| formula | space group | case | functional | result | measured |
|---|---|---|---|---|---|
| NbVC | P3m1 | - | PET-OMat-S (machine-learned potential) | bulk elastic modulus 207 GPa | - |
| Si2O3H2 | R-3 | - | HSE06@PBE | calculated bandgap 8.12 eV | - |
| Ni1 P1 Se3 | C2/m, monoclinic | constrained to the NiPS3 lattice | rev-vdW-DF2 | density of states within about 0.2 eV of the Fermi energy 0.436 states/eV per atom; highest spin moment of any atom 0.626 μ_B | - |
| Cd3 Pb3 S5 Se1 | P3m1, trigonal | - | MACE-MPA-0 (machine-learned potential) | mean atomic volume 31.2 Å³ per atom | - |
| O9 Te1 W2 | Cmmm, orthorhombic | - | GGA-PBE | crystal density 5.822 g/cm³; mean NN distance 1.917 Å; length of lattice vector a 7.448 Å; unit cell dimension b 12.78 Å; unit cell dimension c 3.831 Å; Te-site bond length averaged over the 6 nearest neighbours 1.925 Å | - |
| ReW3Se6Te2 | - | sheet | r²SCAN | density of states within about 0.2 eV of the Fermi energy 0.187 states/eV per atom | - |
| Sc2InN3 | P-3m1 | -2% uniaxial strain along [0001] | LDA | mean atomic volume 11.1 Å³ per atom | - |
| Mn5 Si3 | P63/mcm, hexagonal | (0001) biaxial strain, ε = -1.5% | r²SCAN | mean atomic volume 10.7 Å³ per atom | unstrained Mn5 Si3 (P63/mcm): volume 12.44 Å³/atom (diffraction) |
| Ag | Im-3m | - | PET-MAD-S 1.6 (machine-learned potential) | mean atomic volume 17.6 Å³ per atom | Ag (Fm-3m): volume 17.05 Å³/atom (293 K, diffraction) |
| K2TaNbO6 | P4/mmm | - | AM05 | mean atomic volume 12.7 Å³ per atom | - |
| ordered Ba0.5Sr0.5Bi3 | P4/mmm, tetragonal | - | GGA-PBEsol | mean atomic volume 31.9 Å³ per atom | - |
| Co1 Cu1 | P-6m2, hexagonal | - | MACE-MPA-0 (machine-learned potential) | polycrystalline shear modulus in the Voigt-Reuss-Hill approximation 59.22 GPa; Hill-averaged Young's modulus 158.4 GPa; elastic tensor component C11 278.5 GPa; elastic tensor component C12 175.1 GPa; elastic tensor component C13 74.32 GPa; elastic tensor component C33 273.1 GPa | - |
| ordered InP0.75As0.25 | Cm, monoclinic | (001) biaxial strain, ε = +1% | GGA-PBEsol | E(ε) − E(0) 1.668 meV per atom; mean in-plane stress σ_∥ (positive = tensile) 1.025 GPa | - |
| Hf2CS | P63/mmc | on the lattice of Ti2CS | GGA-PBEsol | density of states within about 0.2 eV of the Fermi energy 0.133 states/eV per atom | - |
| Ag1 Nb1 | P4/mmm, tetragonal | - | r²SCAN | crystal density 9.636 g/cm³; mean NN distance 2.775 Å; length of lattice vector a 2.775 Å; unit cell dimension c 4.494 Å; Ag-site bond length averaged over the 14 nearest neighbours 3.058 Å | - |
| Cd6 S5 Te1 | P3m1, trigonal | (0001) biaxial strain, ε = -0.75% | Stillinger-Weber (force field) | E(ε) − E(0) 1.174 meV per atom; mean in-plane stress σ_∥ (positive = tensile) -0.983 GPa | - |